{"formula": "ZnCrTe2", "sg": "R-3m, #166", "xc": "PBE", "remark": "not the ground state", "formation energy [eV per atom]": -0.13}
{"formula": "B2 CuTi", "xc": "SevenNet-0 (machine-learned potential)", "formation energy [eV per atom]": -0.09, "experimental value": "CuTi (P4/nmm): formation enthalpy = -19.2 kJ/mol (powder, high-temperature calorimetry)"}
{"formula": "Mn2Cr2Er2Ge5", "sg": "C2/c, #15", "xc": "PBE", "formation energy [eV per atom]": -0.30}
{"formula": "monoclinic lithium metaborate", "xc": "PBEsol", "formation energy [eV per atom]": -2.44, "experimental value": "formation enthalpy = -1032.2 kJ/mol (298.15 K)"}
{"formula": "CrSc2SiN4", "sg": "P-6m2, #187", "xc": "PBE", "formation energy [eV per atom]": -0.77}
{"formula": "MgSnAl4O8", "sg": "C2/m", "xc": "PBE", "remark": "doubtful: it includes the strain energy of another functional's geometry", "formation energy [eV per atom]": -2.36}
{"formula": "Ti3TaSi2Ge2", "sg": "Pmmm, #47", "xc": "SCAN", "remark": "doubtful: it includes the strain energy of another functional's geometry", "formation energy [eV per atom]": -0.43}
{"formula": "Nb2GeSn", "sg": "P3m1", "xc": "PET-OMat-S (machine-learned potential)", "formation energy [eV per atom]": 0.25}
{"formula": "FeMnB8", "sg": "P2/m", "xc": "WC", "remark": "doubtful: it includes the strain energy of another functional's geometry", "formation energy [eV per atom]": -0.29}
{"formula": "PbSi3C2Ge2", "sg": "R3m", "xc": "PBEsol", "formation energy [eV per atom]": 0.20}
{"formula": "SnSeTe", "sg": "P3m1, #156", "xc": "optB88-vdW", "remark": "doubtful: it includes the strain energy of another functional's geometry", "formation energy [eV per atom]": -0.13}
{"formula": "Zr2HfSe6", "sg": "C2/m, #12", "xc": "LDA", "remark": "doubtful: it includes the strain energy of another functional's geometry", "formation energy [eV per atom]": -1.34}
{"formula": "Zn2Mg2S3Se", "sg": "P3m1, #156", "xc": "LDA", "remark": "doubtful: it includes the strain energy of another functional's geometry", "formation energy [eV per atom]": -1.10}
{"formula": "Al4NPAs2", "sg": "R3m, #160", "xc": "LDA", "remark": "doubtful: it includes the strain energy of another functional's geometry", "formation energy [eV per atom]": -0.55}
{"formula": "In2GaSb3", "sg": "Imm2", "xc": "PBE", "formation energy [eV per atom]": -0.13}
{"formula": "Ni3PtSi8", "sg": "R-3m, #166", "xc": "LAK", "remark": "doubtful: it includes the strain energy of another functional's geometry", "formation energy [eV per atom]": -0.20}
{"formula": "Ga3CaSr2Ge3H3", "sg": "R3, #146", "xc": "PBE", "formation energy [eV per atom]": -0.45}
{"formula": "barium calcium tungsten oxide", "sg": "I4/m, #87", "xc": "r2SCAN", "formation energy [eV per atom]": -3.10}
{"formula": "Al2ScLaO6", "sg": "I-42m, #121", "xc": "MACE-MPA-0 (machine-learned potential)", "formation energy [eV per atom]": -3.34}
{"formula": "Zn2VAsO7", "sg": "C2/m", "case": "C2/m order with 100% unlike pairs", "xc": "PBEsol", "formation energy [eV per atom]": -1.73}
{"formula": "GaIn5N5Sb", "sg": "P3m1, #156", "xc": "PBE", "formation energy [eV per atom]": 0.08}
{"formula": "MoReO6", "sg": "P21/m, #11", "xc": "r2SCAN", "remark": "doubtful: it includes the strain energy of another functional's geometry", "formation energy [eV per atom]": -1.87}
{"formula": "Hf3InN4", "sg": "Pm-3m", "xc": "r2SCAN", "formation energy [eV per atom]": -1.26}
{"formula": "TaZnScSrO6", "sg": "F-43m, #216", "xc": "PBE", "formation energy [eV per atom]": -2.37}